ordered W$_{0.5}$Mo$_{0.5}$O$_{3}$ (space group P4/mmm) | PBEsol (remark: doubtful) | density of states within about 0.2 eV of the Fermi level 0.078 states/eV per atom
alpha-Si3N4 (space group P31c), -2.4% uniaxial strain along [11-20], other dimensions held | GLLB-SC | calculated band gap 7.64 eV [experiment: unstrained Si3N4 (P31c): optical gap 5.6 eV (powder, diffuse reflectance edge)]
tetragonal PdO | AM05 | volume 12.5 Å³ per atom [experiment: volume 12.23 Å³/atom (diffraction)]
Bi$_{3}$SbSe$_{2}$Te$_{4}$, 2D form, -0.75% biaxial strain in its plane | RPBE (remark: doubtful) | electron affinity 4.43 eV
ZrSe2, sheet, +2.4% uniaxial strain along a shortest lattice vector, other dimensions held | MACE-MPA-0 (machine-learned potential) (remark: without LO-TO splitting) | highest zone-center phonon frequency 230 cm⁻¹
LaCaAlTiO6 (space group F-43m) | PBE | hole mass (harmonic mean over directions) 1.034 m_e
ZrSi (space group Pm-3m) | rSCAN | volume 18.1 Å³ per atom [experiment: ZrSi (Cmcm): volume 17.49 Å³/atom (diffraction)]
Fe$_{3}$Ni$_{3}$AlSb (space group Amm2), +1.5% biaxial strain in the (001) plane | PBEsol | density of states within about 0.2 eV of the Fermi level 0.843 states/eV per atom | spin polarisation near the Fermi level -36.10 % | largest spin moment on one atom 2.039 μB | energy relative to the unstrained cell 5.257 meV/atom | mean in-plane stress, positive in tension 4.475 GPa
Cs$_{2}$TiCl$_{6}$ (space group Fm$\bar{3}$m), at 6 GPa | PBE | calculated band gap 2.15 eV [experiment: Cs2TiCl6 (Fm-3m): optical gap 2.54 eV (film, optical absorption onset)]
CoNiSi$_{4}$ (space group R$\bar{3}$m), +2% biaxial strain in the (10-10) plane | GFN1-xTB (tight binding) | energy relative to the unstrained cell 4.825 meV/atom | mean in-plane stress, positive in tension 2.603 GPa
GeTe, sheet | r2SCAN | hole mass (harmonic mean over directions) 0.151 m_e
high-temperature clinoenstatite (MgSiO3) (space group C2/c), +2% uniaxial strain along [001], other dimensions held | PBEsol0 | calculated band gap 6.80 eV [experiment: unstrained MgSiO3 (enstatite, Pbca): band gap 8.8 eV (300 K, normal-incidence specular reflectance)]
zinc-blende InP, +1.5% biaxial strain in the (001) plane | PBE+D3(BJ) | lowest optical phonon at the zone centre (negative if imaginary) 288.7 cm⁻¹
KLaZr$_{2}$O$_{6}$ (space group Amm2) | PBEsol (remark: doubtful: it includes the strain energy of another functional's geometry) | formation energy -3.27 eV per atom
PtAgCuIn (space group Pmmm) | PET-OMat-S (machine-learned potential) | volume 16.5 Å³ per atom
ordered HfGe$_{0.5}$Si$_{1.5}$ (space group C2) | SevenNet-0 (machine-learned potential) | bulk modulus 131 GPa
Li$_{2}$FeO$_{3}$ (space group Cmc2$_{1}$), +1% biaxial strain in the (100) plane | PBEsol | largest spin moment on one atom 2.671 μB | energy relative to the unstrained cell 0.803 meV/atom | mean in-plane stress, positive in tension 1.572 GPa
H$_{2}$Mg$_{2}$SiO$_{5}$ (space group Imm2), +2% biaxial strain in the (001) plane, other dimensions held | PBEsol | energy relative to the unstrained cell 4.831 meV/atom | mean in-plane stress, positive in tension 3.644 GPa
PbBeS$_{2}$ (space group P3m1) | HSE06@PBE | calculated band gap 1.26 eV
ordered CdSe$_{0.5}$Te$_{0.5}$ (space group R3m) | Stillinger-Weber (force field) | volume 30.7 Å³ per atom
TaMo$_{3}$S$_{4}$Se$_{4}$ (space group P3m1) | GFN1-xTB (tight binding) (remark: doubtful: it relaxed to a cell whose proportions differ from the given one's by over 8%) | density of states within about 0.4 eV of the Fermi level 0.270 states/eV per atom
ordered In$_{0.5}$Ga$_{0.5}$Se (space group P6$_{3}$mc), -1.5% biaxial strain in the (0001) plane | PBE+D3(BJ) | volume 26.2 Å³ per atom
NaCl-type SnSe | r²SCAN+SOC | volume 27.0 Å³ per atom [experiment: volume 27.27 Å³/atom (diffraction)]
Sn3GeO8 (space group Immm), +1.5% biaxial strain in the (100) plane, other dimensions held | r2SCAN | mean distance to the nearest neighbour 1.984 Å | shortest distance from Ge to its first shell of neighbours 1.921 Å | longest distance from Ge to its first shell of neighbours 2.006 Å
Ti$_{2}$NbVO$_{8}$ (space group Pmmm), +1% biaxial strain in the (100) plane | PBE | net magnetic moment 0.13 μB per atom
InGaAsSb (space group P3m1) | PBE | calculated band gap 0.00 eV
ScGaO$_{3}$ (space group I4/mcm) | PBE (remark: doubtful) | hole mass (harmonic mean over directions) 2.034 m_e
SmLa (space group R$\bar{3}$m), +0.75% uniaxial strain along [1-100] | PET-OMat-S (machine-learned potential) | volume 35.6 Å³ per atom
NbWS2Se2 (space group P-6m2), -1.5% uniaxial strain along [0001] | PBE+D3(BJ) | density of states within about 0.2 eV of the Fermi level 0.466 states/eV per atom | energy relative to the unstrained cell 1.168 meV/atom | uniaxial stress, positive in tension -1.153 GPa
HgSnSeTe (space group P4/mmm) | PBEsol | volume 26.7 Å³ per atom
BaTiTe$_{2}$H$_{2}$ (space group Pmm2), +1.5% biaxial strain in the (100) plane | PBE | longest distance from H to its first shell of neighbours 2.053 Å | strain normal to the (100) plane -0.719 %
CrAl$_{3}$O$_{6}$ (space group R3), at 1.5 GPa | rigid-ion Morse (force field) | volume 8.6 Å³ per atom